1. vanadium disulfide in Pnnm: r²SCAN (remark: doubtful: it includes the strain energy of another functional's geometry) energy relative to the P42/mnm structure -86.33 meV/atom
2. CsAu2Br3 in Cmcm: PET-OMAD-S (machine-learned potential) volume 32.0 Å³ per atom
3. Sr4Mg3MnF16 in Cm: PBE+U volume 14.3 Å³ per atom
4. Pb2ZrTiO6 in P4/mmm, at 7.5 GPa: HSE06 computed smallest direct gap 2.819 eV
5. Ta2NbSi6 in C222, (001)-plane biaxial strain: -1%: SevenNet-l3i5 (machine-learned potential) volume 14.5 Å³ per atom
6. PtNi2 in P21/m, ferromagnetic order: LDA net moment 0.52 μB per atom
7. KRbCu2F6 in Fm-3m: GGA-PBEsol density of states within about 0.2 eV of the Fermi level 0.328 states/eV per atom
8. Hf3SiO8 in Immm, under uniaxial strain of +0.8% in the [010] direction: GGA-PBE energy relative to the unstrained cell 0.840 meV/atom, uniaxial stress, positive in tension 3.236 GPa
9. TaWMoP3 in Cm: r²SCAN density of states within about 0.2 eV of the Fermi level 0.483 states/eV per atom
10. indium tantalate in P-4m2: AM05 computed smallest direct gap 3.093 eV
11. TiGeSiO6 in P2, under uniaxial strain of -2% in the [010] direction: r²SCAN volume 16.6 Å³ per atom
12. YCoGe2O7 in Cmme: PBE+U lattice constant a 7.867 Å, lattice constant b 13.34 Å, lattice constant c 4.766 Å
13. ordered In0.5Ga0.5Se in I222, lattice parameters set to InGaTe2 values: HSE06@PBE computed band gap 1.03 eV
14. bismuth phosphide in R3m: GGA-PBEsol (remark: without LO-TO splitting) top optical phonon 207 cm⁻¹
15. Cd4Mg2S3Se3 in P3m1: GGA-PBE mean electron mass 0.13 electron masses
16. Mn2FeNi in P4/mmm: r²SCAN density of states within about 0.2 eV of the Fermi level 0.760 states/eV per atom, spin polarisation near the Fermi level -3.47 %, largest spin moment on one atom 3.734 μB
17. cubic AlBiO3: GGA-PBE lattice constant a 3.793 Å, density 8.639 g/cm³, mean distance to the nearest neighbour 2.054 Å [lab value: AlBiO3 (perovskite, R3c): density 8.201 g/cm³ (from unit-cell volume)]
18. LiAsSe2 in R-3m: GGA-PBEsol volume 19.9 Å³ per atom [lab value: LiAsSe2 (Cc): volume 21.74 Å³/atom (100 K, diffraction)]
19. LaHO2 in P21/m, (001)-plane biaxial strain: -3%: PBE+D3 hole mass (harmonic mean over directions) 2.943 m_e
20. ordered Al0.5Ga1.5O3 in R3: GGA-PBE hole mass (harmonic mean over directions) 1.540 m_e
21. Ba2HgB2O6 in R-3m: GGA-PBE energy of formation -2.24 eV per atom
22. ordered InSe0.75S0.25 in Cm: HSE06@PBE computed smallest direct gap 1.144 eV
23. RbCuTiN2 in P-4m2, (110)-plane biaxial strain: -0.8%: PET-OMat-S+D3(BJ) (machine-learned potential) volume 16.2 Å³ per atom
24. B2NP in Pmm2, at 0.5 GPa: GFN1-xTB (tight binding) (remark: doubtful) computed smallest direct gap 1.042 eV
25. Pb3SnTi2O9 in P4/mmm: r²SCAN volume 12.6 Å³ per atom
26. Ti2VC3 in I4/mmm: SCAN computed band gap 0.00 eV
27. ZrNbW2N4 in Pmm2: LAK density of states within about 0.2 eV of the Fermi level 0.225 states/eV per atom
28. Sn5GeSi4 in Imm2, -1% biaxial strain in the (001) plane: LDA (remark: doubtful: the gap is so narrow that the bands may be inverted) hole mass (harmonic mean over directions) 0.068 m_e
29. HfSi3O8 in P-4: MACE-MPA-0 (machine-learned potential) energy of formation -3.06 eV per atom
30. Li3Ga in Fm-3m: r²SCAN volume 15.9 Å³ per atom
31. ordered AlSe0.75S0.25 in P3m1: revPBE+D3(BJ) mean electron mass 0.78 electron masses
32. GaAlAsSb in R3m: rev-vdW-DF2 volume 26.6 Å³ per atom